Formula  Symmetry  Functional  Remark  Result  experiment
germanium ditelluride  P42/mnm  DFT (PBEsol)  -  density of states within about 0.2 eV of the Fermi level 0.926 states/eV per atom  -
α-sodium cobalt oxide  -  DFT (PBEsol)  without LO-TO splitting  highest zone-center phonon 577 cm⁻¹  highest zone-centre phonon = 586 cm⁻¹ (powder, Raman scattering)
Sr2ZrSnO6  P4/mcc  DFT (PBEsol)  -  energy relative to the I4/m order 7.717 meV/atom  -
Al3BiAsSb  P3m1  DFT (PBEsol)  -  shear modulus (Hill average) 27.89 GPa; Young's modulus (Hill average) 71.32 GPa; elastic constant C11 94.69 GPa; elastic constant C12 35.89 GPa; elastic constant C13 29.11 GPa; elastic constant C33 106.0 GPa  -